crystal & symmetry & method & atomic volume [Å³/atom] & lab value \\
\hline
FeF$_3$ & Pnma, orthorhombic & r2SCAN+U & 13 & FeF3 (R-3c): volume 12.98 Å³/atom (diffraction) \\
K$_2$CuFeF$_6$ & Fm-3m, cubic & DFT-r2SCAN & 14 & - \\
KNaSn4As4 & P-6m2 & DFT-r2SCAN & 27 & - \\
Sr2Bi2O2Se3 & C2/m & r2SCAN+rVV10 & 24 & Sr2Bi2O2Se3 (P21/c): volume 24.33 Å³/atom (295 K, diffraction) \\
CaCrO$_2$ & P4/mmm, tetragonal & r2SCAN+U & 12 & - \\
LaAuTe & Pnma, orthorhombic & DFT-PBE & 29 & - \\
Cs$_2$NiFe(CN)$_6$ & Fm-3m, cubic & r2SCAN+rVV10 & 16 & - \\
SrMo$_2$O$_7$ & Ibam, orthorhombic & DFT-r2SCAN & 17 & - \\
KIr2SnSb & P4/nmm & DFT-r2SCAN & 26 & - \\
C-type Tm$_2$Si$_2$O$_7$ & - & DFT-r2SCAN & 13 & volume 12.69 Å³/atom (293 K, diffraction) \\
K2AgZnF6 & I4/m & r2SCAN+rVV10 & 14 & - \\
Mg2Ti2NbN5 & I41/a & DFT-r2SCAN & 10 & - \\
quaternary Heusler MnCoNiAl & - & DFT-HSE06 & 12 & - \\
ordered In$_{0.5}$Al$_{0.5}$N & Cm, monoclinic & DFT-r2SCAN & 13 & - \\
K2PdTe2 & Immm & DFT-HSE06 & 33 & - \\
Li3Hg & I4/mmm & DFT-r2SCAN & 17 & Li3Hg (Fm-3m): volume 17.65 Å³/atom (diffraction) \\